HSE12s run on RhClI2, 2D sheet finished: calculated largest spacing between adjacent energy levels near the Fermi level = 2.597 eV, calculated E_gap (HOMO-LUMO) = 2.597 eV
HSE06 run on lithium peroxide (space group C2/m) finished: calculated largest spacing between adjacent energy levels near the Fermi level = 5.077 eV, calculated E_gap (HOMO-LUMO) = 5.077 eV [experimental value: LiO (P63/mmc): optical gap = 3.0 eV (powder, 295 K, UV/Vis diffuse reflectance)]
HSE06 run on Y2TaNbO8 (space group Cm) finished: calculated largest spacing between adjacent energy levels near the Fermi level = 5.080 eV, calculated E_gap (HOMO-LUMO) = 5.080 eV
HLE16 run on SrBi2O4 (space group C2/m), substitutional Ba impurity at the Sr site (Ba_Sr), sublattice concentration 1/4 finished: calculated largest spacing between adjacent energy levels near the Fermi level = 3.295 eV, calculated E_gap (HOMO-LUMO) = 3.295 eV
HSE06 run on Ga7AlP6As2 (space group Cmm2) finished: calculated largest spacing between adjacent energy levels near the Fermi level = 2.071 eV, calculated E_gap (HOMO-LUMO) = 2.071 eV
M06-SX run on CdGa2Se2Te2 (space group C2), neutral Te antisite on the Se site (Te_Se), periodic cell with 35 atoms finished: calculated largest spacing between adjacent energy levels near the Fermi level = 2.164 eV, calculated E_gap (HOMO-LUMO) = 2.164 eV
PBEsol run on CsRbZn2P2 (space group P-3m1) finished: calculated largest spacing between adjacent energy levels near the Fermi level = 0.508 eV, calculated E_gap (HOMO-LUMO) = 0.508 eV
PBE0 run on Ba3SrFe2O9 (space group P-3m1) (remark: not the ground state) finished: calculated largest spacing between adjacent energy levels near the Fermi level = 1.914 eV, calculated E_gap (HOMO-LUMO) = 1.914 eV, highest spin moment of any atom = 2.794 μ_B
DD-r2SCANH run on Rb2PdF3Cl (space group Amm2), neutral Pd self-interstitial (Pd_i), periodic cell with 28 atoms (remark: doubtful) finished: calculated largest spacing between adjacent energy levels near the Fermi level = 3.979 eV
HSE12s run on M-yttrium tantalate (space group C2/c) finished: calculated largest spacing between adjacent energy levels near the Fermi level = 5.934 eV, calculated E_gap (HOMO-LUMO) = 5.934 eV [experimental value: optical gap = 5.0 eV (single crystal, absorption edge from Tauc plots of polarized transmittance)]
GW (G₀W₀@r2SCAN) run on palmierite-type barium orthovanadate, substitutional Zr impurity at the Ba site (Zr_Ba) (6-fold site), 16.7% Zr doping (remark: doubtful: the cells may differ in a second way, such as a distortion that only some of them made, so their differences needn't come from the stated change) finished: calculated largest spacing between adjacent energy levels near the Fermi level = 2.868 eV, calculated E_gap (HOMO-LUMO) = 2.830 eV [experimental value: undoped Ba3V2O8 (R-3m): optical gap = 3.57 eV (powder, diffuse reflectance edge)]
HSE06 run on Al3PAs2 (space group C2) finished: calculated largest spacing between adjacent energy levels near the Fermi level = 1.998 eV, calculated E_gap (HOMO-LUMO) = 1.998 eV
SCAN0 run on chalcopyrite ZnSnP2 (space group I-42d) finished: calculated largest spacing between adjacent energy levels near the Fermi level = 2.626 eV, calculated E_gap (HOMO-LUMO) = 2.626 eV [experimental value: band gap = 1.66 eV (298 K, direct)]
HSE06+D3(BJ) run on Se2F (space group P1), substitutional Cl impurity at the Se site (Cl_Se) (site 4 of 4), 4.17% Cl doping finished: calculated largest spacing between adjacent energy levels near the Fermi level = 1.001 eV, calculated E_gap (HOMO-LUMO) = 0.891 eV, total spin magnetic moment of the cell = 1 μ_B, highest spin moment of any atom = 0.427 μ_B
r2SCAN50 run on ScSi2NbO8 (space group I-4) finished: calculated largest spacing between adjacent energy levels near the Fermi level = 7.823 eV, calculated E_gap (HOMO-LUMO) = 7.823 eV
HSEsol run on Ga2B4As3Sb3 (space group P3m1), Al substituting for B (site 3 of 4), 1 in 12 finished: calculated largest spacing between adjacent energy levels near the Fermi level = 0.723 eV, calculated E_gap (HOMO-LUMO) = 0.723 eV
SG4 run on RbLiZnO2 (space group I-4m2) finished: calculated largest spacing between adjacent energy levels near the Fermi level = 2.198 eV, calculated E_gap (HOMO-LUMO) = 2.198 eV
DD-r2SCANH run on ε-indium monoselenide finished: calculated largest spacing between adjacent energy levels near the Fermi level = 1.500 eV, calculated E_gap (HOMO-LUMO) = 1.500 eV [experimental value: band gap = 1.31 eV (4 K, near-band-edge photoluminescence peak)]
LDA+U run on FeGe5N6O3 (space group P1), far pair finished: calculated largest spacing between adjacent energy levels near the Fermi level = 1.235 eV, calculated E_gap (HOMO-LUMO) = 0.000 eV
HSE12s run on double perovskite Ca2CoTeO6 finished: calculated largest spacing between adjacent energy levels near the Fermi level = 4.274 eV, calculated E_gap (HOMO-LUMO) = 4.274 eV, highest spin moment of any atom = 2.755 μ_B [experimental value: ordered moment = 2.37 μB (for Co, at 2.2 K, by neutron diffraction, on a powder)]
M06-2X run on La2GeS5 (space group Pbam), neutral S self-interstitial (S_i), periodic cell with 32 atoms finished: calculated largest spacing between adjacent energy levels near the Fermi level = 2.845 eV, calculated E_gap (HOMO-LUMO) = 2.845 eV
r2SCAN+D3(BJ) run on TeSe2 (space group C2), neutral Se vacancy defect (Vac_Se), periodic cell with 24 atoms finished: calculated largest spacing between adjacent energy levels near the Fermi level = 0.598 eV, calculated E_gap (HOMO-LUMO) = 0.598 eV
HSE06 run on In4Ga3AlP8 (space group Pm), neutral P vacancy (site 4 of 8), 32-atom cell finished: calculated largest spacing between adjacent energy levels near the Fermi level = 0.660 eV, calculated E_gap (HOMO-LUMO) = 0.000 eV
HSE06 run on SrCu2O2 (space group I41/amd), substitutional Nb impurity at the Sr site (Nb_Sr), sublattice concentration 1/6 finished: calculated largest spacing between adjacent energy levels near the Fermi level = 0.619 eV, calculated E_gap (HOMO-LUMO) = 0.000 eV [experimental value: undoped SrCu2O2 (I41/amd): band gap = 3.3 eV (298 K)]